DFT results

Formula	Symmetry	Case	Theory	Calculated energy gap [eV]	expt.
Rh	R$\bar{3}$m	-	hybrid DFT (HSE06)	0.00	Rh (Fm-3m): band gap 0 eV (a metal, no gap)
GaB$_{3}$N$_{3}$P	P3m1	(11$\bar{2}$0) surface, film 7.2 angstroms in thickness	DFT (PBEsol)	0.75	-
IrMnTiGe	F$\bar{4}$3m	(110) surface, film 6.3 angstroms in thickness	hybrid DFT (HSE06)	0.00	-
Al$_{5}$Pd$_{2}$Zr	-	slab cut parallel to the (100) plane, thickness ≈ 10 Å, indices referred to the ordered cell	HISS	0.00	-
CrTa$_{2}$	I4/mmm	(001) surface, film 4.8 angstroms in thickness	PBEsol+DMFT	0.00	-
Cu$_{6}$Ag	Immm	(100) surface, film 6.6 angstroms in thickness	LDA (VWN)	0.00	-
Al$_{2}$PtCo$_{2}$IrTi$_{2}$	P$\bar{4}$m2	-	DFT (PBEsol)	0.00	-
Au5Al	P-62m	-	r²SCAN-L	0.00	-
AlGa$_{2}$As$_{3}$	P31m	(10$\bar{1}$0) surface, film 18.0 angstroms in thickness	hybrid DFT (HSE06)	1.75	-
HfNb2Si2	P4/mbm	(100) surface, 6.8 Å film	hybrid DFT (HSE06)	0.00	-
NbAlCN	P3m1	(11$\bar{2}$0) surface, film 4.8 angstroms in thickness	DFT (PBEsol)	0.00	-
MoWGe$_{4}$	-	slab cut parallel to the (110) plane, slab thickness of about 9 Å	PBEsol+DMFT	0.00	-
In$_{2}$Ag$_{3}$Au$_{8}$	Cmmm	(110) surface, film 21.0 angstroms in thickness	hybrid DFT (HSE06)	0.00	-
Y6In3O2	I4/mmm	(101) surface, 9.1 Å film	hybrid DFT (HSE06)	0.00	-
Ti2Rh3Cu	P-3m1	-	HISS	0.00	-
SnPb$_{4}$Se$_{4}$Te	R$\bar{3}$m	-	hybrid DFT (HSE06)	0.62	SnPb4Se4Te (alloy, Fm-3m): band gap 0.14 eV (300 K, handbook value)